* orthorhombic NiCoMoS<sub>4</sub> (space group Pmm2): r2SCAN+rVV10 calculated E<sub>g</sub> 0.00 eV
* Co4Al3Ge (space group Im-3m): r2SCAN calculated E<sub>g</sub> 0.00 eV
* cubic Fr<sub>4</sub>SnTe<sub>4</sub> (space group P-43m): HSE06 calculated E<sub>g</sub> 1.99 eV
* tetragonal SrNi<sub>2</sub>As<sub>2</sub> (space group I4/mmm): HSE06 calculated E<sub>g</sub> 0.00 eV [experiment: band gap = 0 eV (a metal, no gap)]
* rhombohedral ScMgGeP<sub>3</sub> (space group R3m): r2SCAN+rVV10 calculated E<sub>g</sub> 0.00 eV
* triclinic Zn<sub>5</sub>Fe<sub>5</sub>GaGeS<sub>16</sub> (space group P1): HSE06 calculated E<sub>g</sub> 1.12 eV
* MoS2-type ReN<sub>2</sub>: HSE06 calculated E<sub>g</sub> 0.00 eV
* monoclinic As<sub>2</sub>Te<sub>3</sub>: HSE06 calculated E<sub>g</sub> 0.67 eV [experiment: band gap = 1.0 eV (298 K)]
* Mg4HfN4 (space group Pbcn), no spin: r2SCAN calculated E<sub>g</sub> 2.66 eV
* Tl2HgCd3Te5 (space group Cm): DD-RSH-CAM with spin-orbit coupling calculated E<sub>g</sub> 1.22 eV
* monoclinic Ba<sub>2</sub>ZnPdO<sub>4</sub> (space group C2/c): r2SCAN calculated E<sub>g</sub> 1.36 eV
* wurtzite CdTe (space group P63mc): r2SCAN calculated E<sub>g</sub> 1.21 eV [experiment: CdTe (P63mc): band gap = 1.47 eV (film, UV-Vis absorption)]